Simulation summary

Crystal  Space group  Case  Method  Remark  Result  expt.
Sc2HfO5  C2/c, No. 15  -  PBEsol  -  theoretical lowest direct band-gap energy E_dir 4.193 eV  -
lithium orthotantalate  C2/m, No. 12  biaxially strained by +2% in the (001) plane  HSE06  -  theoretical lowest direct band-gap energy E_dir 4.072 eV  unstrained Li3TaO4 (alloy, Fm-3m): smallest direct gap = 4.95 eV (diffuse reflectance)
ordered PtI0.5Br1.5  P1, No. 1  biaxially strained by -3% in the (001) plane  DD-RSH-CAM  -  theoretical lowest direct band-gap energy E_dir 3.023 eV  -
ordered Mg0.75Zn0.25O  Pmm2, No. 25  biaxially strained by -1.5% in the (001) plane  LDA  -  theoretical lowest direct band-gap energy E_dir 2.951 eV  -
gamma-TeO2  P212121  -  revPBE0  -  theoretical lowest direct band-gap energy E_dir 5.232 eV  TeO2 (alpha-TeO2 (paratellurite), P41212): smallest direct gap = 3.79 eV (powder, diffuse reflectance spectroscopy)
ordered MgCl1.5Br0.5  Pmm2, No. 25  -  HSE06+D3(BJ)  -  theoretical lowest direct band-gap energy E_dir 5.542 eV; G_Hill 7.70 GPa; VRH Young's modulus 20.20 GPa; ν (Hill average) 0.311  -
Na3VS2Se2  Fmm2  -  r²SCANh  -  theoretical lowest direct band-gap energy E_dir 1.638 eV  -
AgPbBr3  Pm, No. 6  biaxially strained by +1.2% in the (001) plane  sX-LDA  -  theoretical lowest direct band-gap energy E_dir 3.286 eV  -
K2LiP  R3m  -  HSEsol  -  theoretical lowest direct band-gap energy E_dir 0.935 eV; harmonic average of the effective mass of holes over crystal directions 0.547 m₀  -
ordered Mg0.2Zn0.8Se0.2Te0.8  Imm2, No. 44  -1.2% strain applied along the [001] axis  r²SCAN  -  theoretical lowest direct band-gap energy E_dir 1.862 eV  -
magnesium boron nitride  P63/m, No. 176  -  PBEsol  -  theoretical lowest direct band-gap energy E_dir 2.507 eV  -
In2Ga2STe3  P3m1  -  HSE06+D3(BJ)  -  theoretical lowest direct band-gap energy E_dir 0.938 eV; harmonic average of the effective mass of holes over crystal directions 0.208 m₀  -
LiScAuAl  F-43m, No. 216  constrained to the LiScAuGa lattice  r²SCAN  -  theoretical lowest direct band-gap energy E_dir 1.290 eV  -
Ag3AuSe2  R-3c, No. 167  constrained to the Na3AuSe2 lattice  MS2  -  theoretical lowest direct band-gap energy E_dir 0.979 eV  unstrained Ag3AuSe2 (I4132): band gap = 0.9 eV (powder, diffuse reflectance)
ordered In0.2Al0.8Sb0.2As0.8  Imm2, No. 44  biaxially strained by +1.5% in the (001) plane  HSE06  -  theoretical lowest direct band-gap energy E_dir 1.620 eV  -
ordered Mg0.5Zn0.5S  I-42d, No. 122  P = 3 GPa  r²SCAN+D3(BJ)  -  theoretical lowest direct band-gap energy E_dir 3.594 eV  -
hafnium diselenide  P63mc, No. 186  -  BEEF-vdW  -  theoretical lowest direct band-gap energy E_dir 1.507 eV  HfSe2 (1T, P-3m1): smallest direct gap = 2.02 eV (reflectivity)
ordered InPSTe2.5Se0.5  P1, No. 1  +1% strain applied along the [010] axis  HSE06  -  theoretical lowest direct band-gap energy E_dir 1.437 eV  -
CsGeP  P3m1, No. 156  -  QSGW  -  theoretical lowest direct band-gap energy E_dir 1.028 eV  -
InGaO3  R3c, No. 161  -  LDA  -  theoretical lowest direct band-gap energy E_dir 1.715 eV  InGaO3 (β-Ga2O3 type, C2/m): band gap = 3.3 eV (approximate)
B7NSb6  R3  -  HSE06  -  theoretical lowest direct band-gap energy E_dir 2.280 eV  -
silver tantalate  R-3c, No. 167  -  DD-RSH-CAM  -  theoretical lowest direct band-gap energy E_dir 4.470 eV  -
Sn2TiS6  C2/m  -  HISS+SOC  -  theoretical lowest direct band-gap energy E_dir 1.656 eV  -
HgIn4Sb4S  R3m, No. 160  -  HSE06  -  theoretical lowest direct band-gap energy E_dir 0.179 eV  -
Cu2ScAlSe4  I-42m  +1% biaxial strain in the (001) plane  vdW-DF3-opt1  -  theoretical lowest direct band-gap energy E_dir 1.228 eV  -
Cs2SrZnI2Br4  I4/mmm  -  M06-SX  -  theoretical lowest direct band-gap energy E_dir 3.938 eV; harmonic average of the effective mass of holes over crystal directions 1.066 m₀  -
Al4NP2As  Pmm2  -  HSE06  -  theoretical lowest direct band-gap energy E_dir 1.548 eV  -
Zn4HgSTe4  R3m  -  HSE12  -  theoretical lowest direct band-gap energy E_dir 0.929 eV; harmonic average of the effective mass of holes over crystal directions 0.279 m₀  -
CdPb3Se3Te  R3m, No. 160  -  HSE06  -  theoretical lowest direct band-gap energy E_dir 2.128 eV  -
BaSr2Tl3S3Cl3  Cm, No. 8  -  M06-2X  -  theoretical lowest direct band-gap energy E_dir 5.387 eV  -
Na5BiF8  C2/m  -  PBEsol  doubtful: it relaxed to a cell whose proportions differ from the given one's by over 8%  theoretical lowest direct band-gap energy E_dir 4.949 eV  -
Sr2TiPbO6  Fm-3m, No. 225  constrained to the Ba2TiPbO6 lattice  HSE06  -  theoretical lowest direct band-gap energy E_dir 2.961 eV  -